Simulation summary

According to r2SCAN+rVV10, monoclinic C4H10Cl2N10Zn [C2/c] (at 4 GPa) has a calculated minimum vertical band gap of 4.685 eV.
At the BEEF-vdW level, trigonal Mg2In2O3Te2 [P-3m1] (remark: doubtful) shows a density of states N(E) averaged over approximately E_F ± 0.2 eV of 0.354 states/eV per atom.
According to r2SCAN+D3(BJ), monoclinic C2H5Cl [P2_1/c] (at 3 GPa) has a calculated band-gap energy of 5.89 eV.
At the DFT (PBEsol) level, tetragonal TiRh4ZnCdAl [P4mm] (+3% uniaxial strain along [001]) shows a density of states N(E) averaged over approximately E_F ± 0.4 eV of 0.315 states/eV per atom, a strain energy per atom of 5.474 meV atom⁻¹ and a uniaxial tensile stress (negative in compression) of 3.920 GPa.
At the PET-OMat-S (machine-learned potential) level, Fe3Cu3C2 [R32] shows an elastic tensor component C44 of 64.30 GPa, a ν (Hill average) of 0.345, a longitudinal sound speed in the polycrystalline material of 5.662 km/s, a transverse wave speed c_T in a polycrystalline solid of 2.751 km/s and a θ_D from elastic constants of 422.1 K.
At the optB88-vdW level, Cd4MgHgSe4Te2 [Pmm2] shows a volume of 32.0 Å³/atom.
According to DFT (PBEsol), monoclinic magnesium tin selenide (MgSn2Se3) [C2/c] has an energy relative to the Immm ordering of 1.067 meV atom⁻¹.
At the rVV10 level, C6H6S6 [P21/c] (+1.6% uniaxial strain along [010]) shows a volume of 13.4 Å³/atom. Measurements on unstrained C6H6S6 (P21/c) find a volume of 14.51 Å³/atom (293 K, diffraction).
According to vdW-DF, trigonal SrCd5Bi4 intermetallic [P-3m1] (-1% uniaxial strain along [11-20]) has a density of states N(E) averaged over approximately E_F ± 0.2 eV of 0.264 states/eV per atom.
At the DFT (r2SCAN) level, L12 ZrPt3 shows a density of states N(E) averaged over approximately E_F ± 0.2 eV of 0.156 states/eV per atom, an average v_F of 3.890 10⁵ m/s, an isotropic shear modulus μ (Hill approximation) of 113.0 GPa, a Hill-averaged Young's modulus of 293.5 GPa, an elastic tensor component C11 of 366.9 GPa and an elastic tensor component C12 of 180.9 GPa.
According to DFT (r2SCAN), orthorhombic V2CSn [Ama2] has a density of 6.004 g/cm3, an average nearest-neighbor distance of 1.990 Å, a cell parameter a of 3.096 Å, a b-axis lattice constant of 8.605 Å, a c-axis lattice parameter of 9.659 Å and an average distance from the V site to its first coordination shell of 1.925 Å.
At the DFT (r2SCAN) level, rhombohedral lithium uranium oxide (Li6UO6) [R-3m] (+2% uniaxial strain along [1-100]) (remark: without LO-TO splitting) shows a highest phonon wavenumber at q = 0 (without LO–TO splitting) of 715 cm⁻¹.
At the hybrid DFT (HSE06) level, tetragonal Y4RuNi3 intermetallic [I4/mmm] shows a calculated band-gap energy of 0.00 eV.
According to rVV10, BaSbS2F [P21/c] (remark: without LO-TO splitting) has a highest phonon wavenumber at q = 0 (without LO–TO splitting) of 371 cm⁻¹.
At the MACE-MPA-0 (machine-learned potential) level, hexagonal HfScAl intermetallic [P6_3/mmc] shows a volume of 20.4 Å³/atom.
At the DFT (PBEsol) level, NiVF6 [R-3] (remark: not the ground state) shows an E_f of -2.38 eV/atom.
At the HSE06+D3 level, n-decane (C10H22) (at 0.5 GPa) shows a calculated minimum vertical band gap of 8.269 eV.
At the MACE-MPA-0 (machine-learned potential) level, monoclinic lutetium scandium aluminum oxide (Lu2ScAlO6) [C2/m] (-1.5% uniaxial strain along [010]) shows a volume of 11.2 Å³/atom.
At the DFT (PBEsol) level, IrAsF6 [R-3] shows a frequency of the lowest Γ-point optical mode (negative values denote imaginary frequencies) of 125.8 cm⁻¹, an average high-frequency dielectric constant of 4.515 and an orientationally averaged refractive index in the long-wavelength limit of 2.125.
According to MACE-MPA-0 (machine-learned potential), tetragonal Ni8Cd intermetallic [I4/mmm] has a volume of 11.8 Å³/atom.
At the MGGAC level, tetragonal CHN [I4mm] (remark: doubtful) shows a hole effective mass (harmonic mean over directions) of 3.133 m₀.
According to DFT (PBEsol), orthorhombic tungsten titanium oxide (WTi3O8) [Immm] (+1.2% biaxial strain in the (001) plane) (remark: doubtful: the average over energy may be far from the value at the Fermi level itself, and can even change the other way) has a density of states N(E) averaged over approximately E_F ± 0.4 eV of 0.545 states/eV per atom.
At the GFN1-xTB (tight binding) level, TaNb2WS8 [P-6m2] (remark: doubtful: it relaxed to a cell whose proportions differ from the given one's by over 8%) shows a volume of 16.6 Å³/atom.
At the DFT (PBEsol) level, orthorhombic RuNiCo6 intermetallic [Pmm2] shows a magnetic moment per atom of 1.18 Bohr magnetons per atom.